Q: What does DFT (r2SCAN) give for the (100) anti-ThCr2Si2-type BiLa₂O₂ surface (6.1 Å film)?
A: The theoretical E_g is 0.00 eV.

Task: estimate the DFT (PBEsol) result for the (010) In₃P₂Sb surface (Imm2, No. 44) (12.9 Å film).
Answer: theoretical E_g 0.48 eV

Experiment gives bulk BN (hexagonal, P63/mmc) a band gap of 5.9 eV.
Task: estimate the HSE06@PBE result for the (112̄0) w-boron nitride surface (P6₃mc, No. 186) (7.7 Å film).
Answer: theoretical E_g 5.45 eV

Q: What does hybrid DFT (HSE06) give for a freestanding sheet of ClFeI₃Mg (remark: doubtful)?
A: The theoretical E_g is 2.58 eV.

In experiments on bulk ZnGeN2 (Pna21), the band gap is 3.2 eV (powder, diffuse reflectance at room temperature).
Q: What does DFT (PBEsol) give for the (112̄0) facet of zinc germanium nitride (ZnGeN₂) (R3m, No. 160) (6.4 Å film)?
A: The theoretical E_g is 0.70 eV.

Q: What does hybrid DFT (HSE06) give for the (010) CoIn₂Na₃O₆ surface (C2/m, No. 12) (4.7 Å film)?
A: The theoretical E_g is 2.53 eV.

In the lab, bulk YN (Fm-3m) shows a band gap of 1.5 eV.
Q: What does HSE06@PBE give for the (001) rock-salt yttrium nitride surface (Fm3̄m, No. 225) (9.7 Å film)?
A: The theoretical E_g is 1.41 eV.

Q: What does DFT (r2SCAN) give for SnGe2Te3 (Cm)?
A: The theoretical E_g is 0.26 eV.

Task: estimate the DFT (PBEsol) result for the (110) ordered Hf₀.₅Zr₀.₅O₂ surface (I4₁/a, No. 88) (7.1 Å film).
Answer: theoretical E_g 3.52 eV

Task: estimate the DFT (PBE) result for the (001) AuIn₂Sn₂ surface (C2/m, No. 12) (12.7 Å film).
Answer: theoretical E_g 0.00 eV

Task: estimate the vdW-DF-C09 result for the (001) Bi₂In₂Ni₃ surface (C2/m, No. 12) (10.2 Å film).
Answer: theoretical E_g 0.00 eV

Experiment gives GaTe0.5Se0.5 (alloy, monoclinic, C2/m) a band gap of 1.8 eV (nanostructure, photoluminescence).
Q: What does DFT (LDA) give for a freestanding sheet of ordered GaTe₀.₅Se₀.₅ (R3m, No. 160) (2 layers)?
A: The theoretical E_g is 0.76 eV.

Measurements on MoSe2 (R3m) find an optical gap of 1.54 eV (nanostructure, 1 layer, photoluminescence).
Task: estimate the HSE06@PBE result for a freestanding sheet of 3R-molybdenum diselenide (R3m, No. 160) (1 layer).
Answer: theoretical E_g 2.10 eV

In experiments on Bi2Se3 (tetradymite-type, 6 quintuple layers, R-3m), the optical gap is 0.5 eV (few layers, film, 6 layers, optical absorption).
Q: What does r2SCAN+rVV10 give for a sheet of rhombohedral Bi2Se3 (R-3m) (3 layers)?
A: The theoretical E_g is 0.59 eV.

Q: What does DFT (LDA) give for a sheet of ZnBr2?
A: The theoretical E_g is 3.53 eV.

Experimentally, bulk NaI (rock salt, Fm-3m) has a band gap of 5.9 eV (mostly low-temperature values).
Task: estimate the HSEsol result for the (110) surface of NaI (Fm-3m) (6.8 Å film).
Answer: theoretical E_g 3.93 eV

Q: What does PBEsol+D3(BJ) give for a sheet of BeCl2 (P-3m1) (2 layers)?
A: The theoretical E_g is 5.76 eV.

As measured, PtSe2 (layered 1T, P-3m1) has a band gap of 1.8 eV (monolayer, scanning tunneling spectroscopy).
Task: estimate the DFT (PBEsol) result for a freestanding sheet of 1T-platinum diselenide (1 layer).
Answer: theoretical E_g 1.32 eV

Experiment gives Sb2Se3 (Pnma) a band gap of 1.2 eV (orthorhombic).
Q: What does rVV10 give for orthorhombic antimony selenide?
A: The theoretical E_g is 0.75 eV.

Task: estimate the LDA (VWN) result for NaSe₂Y (R3̄m, No. 166).
Answer: theoretical E_g 1.73 eV

Task: estimate the DFT (PBEsol) result for the (11-20) surface of YAlO3 (R-3c) (5.3 Å film).
Answer: theoretical E_g 4.06 eV

Task: estimate the DFT (LDA) result for the (110) beta1-AlCu₃ surface (4.1 Å film).
Answer: theoretical E_g 0.00 eV

Task: estimate the HSE06@PBE result for the (010) surface of SiGe2N4 (P21/m) (7.6 Å film).
Answer: theoretical E_g 2.26 eV

In experiments on Ag2O (Pn-3m), the band gap is 1.4 eV (direct, approximate).
Task: estimate the HSE06+D3(BJ)-ATM result for cubic silver oxide.
Answer: theoretical E_g 1.29 eV

Q: What does DFT (PBEsol) give for Ag₂CdIN (P4/mmm, No. 123)?
A: The theoretical E_g is 0.00 eV.

Task: estimate the PBE0@PBE result for ordered In₀.₈Al₀.₂P₀.₈Sb₀.₂ (I4̄, No. 82).
Answer: theoretical E_g 2.16 eV

Q: What does DFT (r2SCAN) give for the (100) surface of Ga3AsSb2 (I-4m2) (8.5 Å film)?
A: The theoretical E_g is 0.69 eV.

Q: What does DFT (LDA) give for the (100) surface of Si5C3Ge2 (C2) (11.4 Å film) (remark: doubtful: the cells may differ in a second way, such as a distortion that only some of them made, so their differences needn't come from the stated change)?
A: The theoretical E_g is 0.31 eV.

Experiment gives bulk Ta (Im-3m) a band gap of 0 eV (a metal, no gap).
Task: estimate the DFT (PBEsol) result for the (110) facet of tantalum (Ta) (Im3̄m, No. 229) (16.4 Å film).
Answer: theoretical E_g 0.00 eV

Task: estimate the DFT (PBE) result for ordered Sc₀.₅Al₀.₅Hf₀.₅Zr₁.₅N (P3m1, No. 156).
Answer: theoretical E_g 0.00 eV

Q: What does DFT (PBEsol) give for the (100) Ge₂Si₃Sn surface (Imm2, No. 44) (8.0 Å film, hydrogen-capped)?
A: The theoretical E_g is 0.81 eV.

Task: estimate the B3LYP result for the (001) alpha-cristobalite-like carbon dioxide surface (8.5 Å film).
Answer: theoretical E_g 7.95 eV